Computed values

Task: estimate the evGW0@PBEsol result for barium metaniobate in C2/m, monoclinic (-2.4% uniaxial strain along [001]).
Answer: computed minimum direct energy gap 5.887 eV
Experimentally, unstrained BaNb2O6 (C2221) has a band gap of 3.77 eV (powder, diffuse reflectance).

Task: estimate the hybrid DFT (HSE06) result for ordered Ge0.125Si0.875C in P-4m2, tetragonal (on the lattice of SnSi7C8).
Answer: computed minimum direct energy gap 2.259 eV

Task: estimate the HISS result for Sr2In2O2Te3 in C2/m, monoclinic.
Answer: computed minimum direct energy gap 1.754 eV and directional harmonic mean hole mass ⟨1/mh*⟩⁻¹ 0.308 m_0

Task: estimate the DFT-PBEsol result for KNaCu2Se2 in P-3m1, trigonal (-2% biaxial strain in the (0001) plane).
Answer: computed minimum direct energy gap 0.150 eV

Q: What does GFN1-xTB (tight binding) give for Ag4LiI5 in R-3m, rhombohedral?
A: The computed minimum direct energy gap is 1.843 eV.

Q: What does rVV10 give for GaBiSe in P2_1/m, monoclinic (on the lattice of AlBiSe)?
A: The computed minimum direct energy gap is 0.285 eV.

Q: What does HSE12 give for B3 zinc(II) oxide?
A: The computed minimum direct energy gap is 2.875 eV.
Measurements on it find a band gap of 3.27 eV (zinc blende).

Task: estimate the hybrid DFT (HSE06) result for lanthanum silver oxysulfide in Cmme, orthorhombic.
Answer: computed minimum direct energy gap 2.807 eV

Q: What does r²SCAN0 give for LiZnPSe4 in I-4?
A: The computed minimum direct energy gap is 4.023 eV.

Q: What does TPSSh give for PbZnSSe in P6_3mc, hexagonal (at 3 GPa)?
A: The computed minimum direct energy gap is 2.122 eV.

Task: estimate the optB86b-vdW result for Cd3WN4 in I-42m, tetragonal.
Answer: computed minimum direct energy gap 1.755 eV

Q: What does hybrid DFT (HSE06) give for SnSi2 in I41/amd (-2.25% biaxial strain in the (001) plane, other dimensions held)?
A: The computed minimum direct energy gap is 0.660 eV.

Q: What does HISS give for ordered In0.5Ga0.5As in Cm, monoclinic (-0.75% biaxial strain in the (001) plane)?
A: The computed minimum direct energy gap is 1.139 eV, the strain energy is 1.157 meV per atom and the mean in-plane stress σ∥ (positive = tensile) is -0.998 GPa.
In the lab, unstrained In0.5Ga0.5As (alloy, F-43m) shows a band gap of 0.75 eV.

Task: estimate the r²SCAN+D3(BJ)-ATM result for beta-gallia in C2/m, monoclinic (-1.5% biaxial strain in the (010) plane).
Answer: computed minimum direct energy gap 3.169 eV
Experimentally, unstrained Ga2O3 (β, C2/m) has a smallest direct gap of 4.9 eV (ARPES).

Task: estimate the HISS+SOC result for MgGeP2 in I-42d.
Answer: computed minimum direct energy gap 2.351 eV
Measurements on MgGeP2 (sphalerite, F-43m) find a band gap of 2.0 eV.

Task: estimate the ωB97X result for B2NAs in P-4m2, tetragonal (at 7.5 GPa).
Answer: computed minimum direct energy gap 5.546 eV

Task: estimate the hybrid DFT (HSE06) result for Pb3ZnS2Se2 in R3m.
Answer: computed minimum direct energy gap 0.780 eV

Q: What does evGW0@PBEsol give for Ge3Se4O2 in P1, triclinic?
A: The computed minimum direct energy gap is 2.761 eV.

Task: estimate the GW (G0W0 from PBEsol) result for Li4AgCl5 in R3m, rhombohedral (+2% uniaxial strain along [1-100], other dimensions held).
Answer: computed minimum direct energy gap 4.910 eV

Task: estimate the hybrid DFT (HSE06) result for CsScGeBr6 in P312, trigonal (+3% shear strain between [11-20] and [0001]).
Answer: computed minimum direct energy gap 3.919 eV

Q: What does hybrid DFT (HSE06) give for ordered AlP0.5Sb0.5 in Pmc2_1, orthorhombic (at 4 GPa)?
A: The computed minimum direct energy gap is 1.438 eV.

Q: What does DD-RSH-CAM give for BaGa2As2O7 in R32, rhombohedral?
A: The computed minimum direct energy gap is 7.340 eV.

Q: What does BLYP+U give for LuScCu2O2Te2 in P4mm, tetragonal?
A: The computed minimum direct energy gap is 0.999 eV.

Q: What does rVV10 give for AsSBr in P-1 (at 2 GPa)?
A: The computed minimum direct energy gap is 1.357 eV.

Q: What does hybrid DFT (HSE06) give for MgCd2Zn3Se6 in P3m1?
A: The computed minimum direct energy gap is 1.853 eV and the directional harmonic mean hole mass ⟨1/mh*⟩⁻¹ is 0.440 m_0.

Task: estimate the hybrid DFT (HSE06) result for SrCaNI in P6_3mc, hexagonal.
Answer: computed minimum direct energy gap 3.185 eV

Task: estimate the DFT (r2SCAN) result for CoIr3Sb4Te4 in R3, rhombohedral.
Answer: computed minimum direct energy gap 1.026 eV

Q: What does B3PW91 give for BaHfIrAl in F-43m, cubic?
A: The computed minimum direct energy gap is 1.518 eV and the median optical excitation energy is 2.637 eV.

Task: estimate the hybrid DFT (HSE06) result for BaTiP2O8 in P-3m1, trigonal.
Answer: computed minimum direct energy gap 4.168 eV

Task: estimate the SCAN+rVV10 result for TlHSe in P-1, triclinic.
Answer: computed minimum direct energy gap 0.695 eV

Q: What does GW (G0W0 from HSE06) give for SiGe in P-3m1?
A: The computed minimum direct energy gap is 1.089 eV.

Q: What does optB88-vdW+U give for PbCdO2 in Pnma, orthorhombic (at 8 GPa)?
A: The computed minimum direct energy gap is 1.352 eV.